First-principles data

When monoclinic La4N3F3 (P2/m, monoclinic) (biaxially strained by -3% in the (001) plane) is calculated with DFT-r2SCAN, the orientationally averaged effective hole mass (harmonic average) is 1.192 mₑ, the E_strain is 11.69 meV/atom and the avg. in-plane stress (+ = tension) is -3.597 GPa.
Experimentally, LaCuO3 (R-3c) has a volume of 11.54 Å³/atom (diffraction). When rhombohedral LaCuO3 (R-3c, rhombohedral) is calculated with SevenNet-l3i5 (machine-learned potential), the mean atomic volume is 11.8 Å3/atom.
We ran DFT-PBEsol on rhombohedral PbAl2SnO6 (R32, rhombohedral) (remark: doubtful) and found that its DOS near EF (about ±0.2 eV) is 0.086 states/eV per atom.
We ran PET-OMat-S (machine-learned potential) on monoclinic Lu2SiO5 (P21/c, monoclinic) (biaxially strained by -2.25% in the (001) plane) and found that its E_strain is 12.71 meV/atom and its avg. in-plane stress (+ = tension) is -6.356 GPa.
We ran WC on tetragonal Ti2MoCo (P4/mmm, tetragonal) (remark: doubtful) and found that its magnetization M is 0.05 Bohr magnetons per atom.
When cubic CuAl (Pm-3m, cubic) (same cell size and shape as NiAl) is calculated with RPBE, the DOS near EF (about ±0.2 eV) is 0.302 states/eV per atom, the average Fermi velocity is 8.776 10⁵ m/s, the C11 is 151.8 GPa, the C12 is 175.3 GPa and the C44 is 76.75 GPa.
When monoclinic SnSi2 (C2/m, monoclinic) (uniaxial strain ∥ [001]: -1%) is calculated with DFT-PBEsol, the unit-cell parameter a is 17.79 Å, the b-axis length is 4.007 Å, the unit-cell edge length c is 8.224 Å, the ρ is 4.067 g/cm^3, the ⟨dNN⟩ is 2.431 Å and the shortest Sn–neighbor distance in the first coordination shell is 2.558 Å.
When tetragonal Sr2Ti2Sb2OF2 (I4/mmm, tetragonal) (biaxially strained by +1% in the (001) plane) is calculated with PET-OMat-S (machine-learned potential), the E_strain is 1.991 meV/atom and the avg. in-plane stress (+ = tension) is 1.533 GPa.
As measured, unstrained GaAs (F-43m) has a highest zone-centre phonon of 269 cm⁻¹ (far-infrared ellipsometry). We ran PBE+D3(BJ) on zinc-blende GaAs (F-43m, cubic) (uniaxial strain ∥ [110]: +1.6%) (remark: without LO-TO splitting) and found that its highest optical phonon frequency at Γ is 268 1/cm.
When rhombohedral V2CO (R-3m, rhombohedral) is calculated with DFT (LDA), the E_f is -1.38 eV per atom.
We ran DFT-r2SCAN on trigonal Ba3NiTa2O9 (P-3m1, trigonal) and found that its magnetization M is 0.13 Bohr magnetons per atom.
We ran DFT-PBE on SnGeSiSe6 (Cc) and found that its calculated bandgap is 1.10 eV.
Experiment gives CuP2 (P21/c) a band gap of 1.51 eV (optical absorption edge at room temperature). We ran DFT-PBEsol on monoclinic CuP2 (P21/c, monoclinic) and found that its calculated bandgap is 0.75 eV.
We ran PBE+U on As4MnOs2O14 (P-1) and found that its magnetization M is 0.14 Bohr magnetons per atom.
We ran DFT-PBE on a sheet of Ta2PdS6 and found that its DOS near EF (about ±0.2 eV) is 0.155 states/eV per atom.
When wurtzite CdSe (biaxially strained by +1.5% in the (0001) plane) is calculated with DFT-PBE, the lowest optical-branch frequency at the BZ center (negative for an imaginary mode) is 35.40 1/cm.